Computed values

Na3Gd3GaAs4 (P63mc); PBE+U; ΔHf: -0.73 eV atom⁻¹
Ta3Ti3C4 (P3m1); DFT-PBE; magnetic moment: 0.11 μB per atom
In6WO12 (R-3), +4.5% biaxial strain in the (0001) plane; DFT (LDA); average electron effective mass: 0.24 m_0
Hf2Se3S, freestanding sheet, uniaxial strain εxx = +0.8%, x ∥ shortest lattice vector; DFT-PBEsol; resulting in-plane strain in the transverse direction: -0.158 %
MoP (molybdenum monophosphide) (P-6m2), -1.2% (0001) biaxial strain; SevenNet-l3i5 (machine-learned potential); energy difference ΔE with respect to the unstrained lattice: 3.676 meV atom⁻¹; average in-plane normal stress (+ tensile, − compressive): -3.363 GPa
ZrAs (zirconium monoarsenide) (Fm-3m); rSCAN; atomic volume: 20.3 Å³ per atom; vs observed: ZrAs (P63/mmc): volume 20.16 Å³/atom (diffraction)
GeSiO4 (Cmmm), +2% (100) biaxial strain; DFT-PBEsol; static dielectric constant ε0: 14.3
Ti2PtPdSi2 (Pmn21), -1.2% [001] uniaxial strain; DFT-r2SCAN; maximum first-shell bond length around titanium: 3.369 Å; average lateral strain: 0.368 %
PbBi2Se4, freestanding sheet, uniaxial ΔL/L0 = +1% along the in-plane direction orthogonal to a shortest lattice vector; HSE06@PBE; electron affinity χ: 4.95 eV
Mn2Ni3O8 (C2/m); PBE+U; maximum local spin moment: 3.300 μB
argutite (germanium(IV) oxide), +1% (001) biaxial strain; DFT-PBE; energy difference ΔE with respect to the unstrained lattice: 1.540 meV atom⁻¹; average in-plane normal stress (+ tensile, − compressive): 2.885 GPa
LaPtBi (F-43m), on the lattice of LuPtBi; DFT-PBE; bulk modulus K: 137 GPa
W3NbS4Te4 (Pm), -2.4% (010) biaxial strain; r2SCAN+D3(BJ); atomic volume: 21.7 Å³ per atom
Ta2WCN2 (Pm), -2.4% (010) biaxial strain; DFT-PBE; density of electronic states g(E) within roughly 0.2 eV on either side of the Fermi level: 0.132 states/eV per atom; energy difference ΔE with respect to the unstrained lattice: 30.21 meV atom⁻¹; average in-plane normal stress (+ tensile, − compressive): -17.42 GPa
GaAlS3 (Cc); GLLB-SC (remark: doubtful); hole eff. mass (directional harmonic avg.): 1.150 m_0
Si3H (P-3m1); DFT (LDA) (remark: without LO-TO splitting); highest Γ-point phonon frequency: 2165 cm-1